{"formula": "Ba1 S2", "sg": "No. 15", "case": "Te atom occupying a S lattice site, 1 in every 16 substituted", "experiment": "Ba1 S2 (C2/c): band gap 2.72 eV (nanostructure, diffuse reflectance)", "xc": "DFT-PBEsol", "calculated max. energy gap near EF [eV]": 1.229, "calculated ε(lowest unoccupied) − ε(highest occupied) [eV]": 1.229}
{"formula": "C6 K2 N6 Pt1", "sg": "No. 162", "case": "Ga atom occupying a C lattice site, 1 in every 18 substituted", "xc": "HSE12", "remark": "doubtful", "calculated max. energy gap near EF [eV]": 3.091}
{"formula": "Hg1 S1 Se2 Zn2", "sg": "No. 156", "case": "neutral S antisite on the Se site (next to 1 Hg and 3 Zn), supercell of 24 atoms", "xc": "DD-r2SCANH+SOC", "calculated max. energy gap near EF [eV]": 1.081, "calculated ε(lowest unoccupied) − ε(highest occupied) [eV]": 1.081}
{"formula": "SrPtH4", "sg": "Immm", "case": "neutral H vacancy, 36-atom cell", "xc": "DFT-HSE06", "calculated max. energy gap near EF [eV]": 1.299, "calculated ε(lowest unoccupied) − ε(highest occupied) [eV]": 0.888, "maximum local spin moment [Bohr magnetons]": 0.330}
{"formula": "In1 La1 Sr2 Te4", "sg": "No. 10", "case": "neutral vacant Sr site (site 2 of 2), supercell of 32 atoms", "xc": "CAM-B3LYP", "remark": "doubtful: the k-mesh, or the interpolation on it, may be too coarse", "calculated max. energy gap near EF [eV]": 1.711, "calculated ε(lowest unoccupied) − ε(highest occupied) [eV]": 0.000}
{"formula": "ordered Sc0.5Ga0.25Al0.25N", "sg": "No. 8", "xc": "r2SCAN0", "calculated max. energy gap near EF [eV]": 4.382, "calculated ε(lowest unoccupied) − ε(highest occupied) [eV]": 4.382}
{"formula": "CuFeI4", "sg": "C2", "xc": "DFT (LDA)", "calculated max. energy gap near EF [eV]": 0.444, "calculated ε(lowest unoccupied) − ε(highest occupied) [eV]": 0.444}
{"formula": "Ba1 Cu2 Sb2 Se6", "sg": "No. 2", "xc": "DFT-HSE06", "calculated max. energy gap near EF [eV]": 1.089, "calculated ε(lowest unoccupied) − ε(highest occupied) [eV]": 1.089}
{"formula": "tetradymite-type Sb2SeTe2", "sg": "No. 166", "experiment": "band gap 0.34 eV (296 K, optical transmission)", "xc": "TASK", "remark": "doubtful", "calculated max. energy gap near EF [eV]": 0.510, "calculated ε(lowest unoccupied) − ε(highest occupied) [eV]": 0.510}
{"formula": "double perovskite Sr2CoNbO6", "sg": "No. 225", "xc": "DFT-HSE06", "calculated max. energy gap near EF [eV]": 3.681, "calculated ε(lowest unoccupied) − ε(highest occupied) [eV]": 3.681}
{"formula": "Li2Cu2TiS4", "sg": "I-42m", "case": "neutral S vacancy, 36-atom cell", "xc": "DD-RSH-CAM", "calculated max. energy gap near EF [eV]": 2.829, "calculated ε(lowest unoccupied) − ε(highest occupied) [eV]": 2.829}
{"formula": "Mg1 O7 S2", "sg": "No. 2", "case": "Te atom occupying a S lattice site (4-fold site), 1 in every 8 substituted", "xc": "evGW0@PBEsol", "calculated max. energy gap near EF [eV]": 7.702, "calculated ε(lowest unoccupied) − ε(highest occupied) [eV]": 7.702}
{"formula": "Cd1 Pb3 Sn3 Te7", "sg": "No. 1", "case": "neutral Te antisite on the Sn site (site 3 of 3), supercell of 28 atoms", "xc": "B3PW91", "calculated max. energy gap near EF [eV]": 0.978, "calculated ε(lowest unoccupied) − ε(highest occupied) [eV]": 0.978}
{"formula": "ordered In0.5Ga0.5P", "sg": "No. 8", "case": "neutral In self-interstitial, supercell of 32 atoms", "experiment": "In0.5Ga0.5P (phase not stated): band gap 1.83 eV (p-type)", "xc": "DFT (LDA)", "calculated max. energy gap near EF [eV]": 0.816, "calculated ε(lowest unoccupied) − ε(highest occupied) [eV]": 0.000}
{"formula": "Cs2CdS2", "sg": "Ibam", "case": "neutral S interstitial, 50-atom cell", "xc": "r2SCAN+D4", "calculated max. energy gap near EF [eV]": 2.754, "calculated ε(lowest unoccupied) − ε(highest occupied) [eV]": 2.754}
{"formula": "Ga5 In3 Sb9 Ti1", "sg": "No. 1", "case": "dopants close together", "xc": "PBE0", "calculated max. energy gap near EF [eV]": 1.501, "calculated ε(lowest unoccupied) − ε(highest occupied) [eV]": 1.501, "M_tot per cell [Bohr magnetons]": 2, "maximum local spin moment [Bohr magnetons]": 0.988}
{"formula": "Al1 Na1 O6 Pb2", "sg": "No. 146", "case": "neutral vacant Pb site (site 1 of 2), supercell of 40 atoms", "xc": "DFT-HSE06", "calculated max. energy gap near EF [eV]": 1.145, "calculated ε(lowest unoccupied) − ε(highest occupied) [eV]": 0.000, "M_tot per cell [Bohr magnetons]": 4, "maximum local spin moment [Bohr magnetons]": 0.659}
{"formula": "Cd3 S2 Se4 Zn3", "sg": "No. 6", "xc": "MN12-SX", "calculated max. energy gap near EF [eV]": 1.668, "calculated ε(lowest unoccupied) − ε(highest occupied) [eV]": 1.668}
{"formula": "ordered MgSn0.5Si0.5P2", "sg": "No. 82", "xc": "LC-ωPBE", "calculated max. energy gap near EF [eV]": 6.619, "calculated ε(lowest unoccupied) − ε(highest occupied) [eV]": 6.619}
{"formula": "chalcopyrite AgGaSe2", "case": "Al atom occupying a Ga lattice site, 1 in every 8 substituted", "experiment": "undoped AgGaSe2 (I-42d): band gap 1.8 eV (powder, optical band gap)", "xc": "DFT-HSE06", "calculated max. energy gap near EF [eV]": 1.518, "calculated ε(lowest unoccupied) − ε(highest occupied) [eV]": 1.518}
{"formula": "Mg2 Sb2 Zn1", "sg": "No. 156", "case": "Cd atom occupying a Zn lattice site, 1 in every 9 substituted", "xc": "HSEsol", "remark": "doubtful: the step to a band edge, which was taken from another method's bands, may not hold here", "calculated max. energy gap near EF [eV]": 0.241, "calculated ε(lowest unoccupied) − ε(highest occupied) [eV]": 0.241}
{"formula": "Al5 Ga1 N5 P1", "sg": "No. 146", "case": "O atom occupying a N lattice site (site 2 of 3), 1 in every 10 substituted", "xc": "mBJ", "calculated max. energy gap near EF [eV]": 1.398, "calculated ε(lowest unoccupied) − ε(highest occupied) [eV]": 1.375}
{"formula": "S3 Ti1", "sg": "No. 11", "case": "Co atom occupying a Ti lattice site, 1 in every 8 substituted", "experiment": "undoped S3 Ti1 (P21/m): band gap 0.9 eV (77 K, photocurrent spectroscopy)", "xc": "DFT-HSE06", "remark": "doubtful: a hybrid seldom loses a moment, so this one has probably kept a false state from its start", "calculated max. energy gap near EF [eV]": 1.113, "calculated ε(lowest unoccupied) − ε(highest occupied) [eV]": 0.000, "M_tot per cell [Bohr magnetons]": 0.000, "maximum local spin moment [Bohr magnetons]": 0.020}
{"formula": "SrSn2Se3", "sg": "P-3m1", "case": "neutral Sr interstitial, 24-atom cell", "xc": "DFT-HSE06", "calculated max. energy gap near EF [eV]": 0.944, "calculated ε(lowest unoccupied) − ε(highest occupied) [eV]": 0.944}
{"formula": "Fe1 Mg1 O5 P1", "sg": "No. 1", "xc": "r2SCAN-L", "calculated max. energy gap near EF [eV]": 0.545, "calculated ε(lowest unoccupied) − ε(highest occupied) [eV]": 0.545}
{"formula": "ordered Hf0.5Zr0.5SSe", "sg": "No. 156", "case": "Br atom occupying a S lattice site (site 3 of 4), 1 in every 12 substituted", "xc": "rVV10", "remark": "doubtful: the moment doesn't fit the electron count, so bands are partly filled on this k-mesh", "calculated max. energy gap near EF [eV]": 0.338, "calculated ε(lowest unoccupied) − ε(highest occupied) [eV]": 0.000}
{"formula": "P5 Tl1", "sg": "No. 26", "case": "Si atom occupying a P lattice site (site 4 of 8), 1 in every 20 substituted", "xc": "TASK", "calculated max. energy gap near EF [eV]": 0.509, "calculated ε(lowest unoccupied) − ε(highest occupied) [eV]": 0.000}
{"formula": "Cd3HgZn3S7", "sg": "R3m", "case": "neutral Cd vacancy (site 2 of 3), 42-atom cell", "xc": "DFT-HSE06", "remark": "doubtful: the moment doesn't fit the electron count, so bands are partly filled on this k-mesh", "calculated max. energy gap near EF [eV]": 1.518, "calculated ε(lowest unoccupied) − ε(highest occupied) [eV]": 0.000, "M_tot per cell [Bohr magnetons]": 1, "maximum local spin moment [Bohr magnetons]": 0.387}
{"formula": "ordered AgAlS1.5Te0.5", "sg": "No. 5", "xc": "DFT-HSE06", "calculated max. energy gap near EF [eV]": 2.610, "calculated ε(lowest unoccupied) − ε(highest occupied) [eV]": 2.610}
{"formula": "ordered In0.5Ga0.375Al0.125Sb", "sg": "No. 8", "case": "neutral O at an interstitial site, supercell of 32 atoms", "xc": "HISS+SOC", "calculated max. energy gap near EF [eV]": 0.345, "calculated ε(lowest unoccupied) − ε(highest occupied) [eV]": 0.345}
{"formula": "As2 Ba2 Mn2 O1", "sg": "No. 12", "case": "Cl atom occupying an O lattice site, 1 in every 4 substituted", "xc": "r2SCAN+rVV10", "calculated max. energy gap near EF [eV]": 1.071, "calculated ε(lowest unoccupied) − ε(highest occupied) [eV]": 0.000}
{"formula": "CdGa5Al5O16", "sg": "Cm", "case": "neutral Ga vacancy (site 1 of 4), 27-atom cell", "xc": "DFT-r2SCAN", "calculated max. energy gap near EF [eV]": 2.505, "calculated ε(lowest unoccupied) − ε(highest occupied) [eV]": 0.236}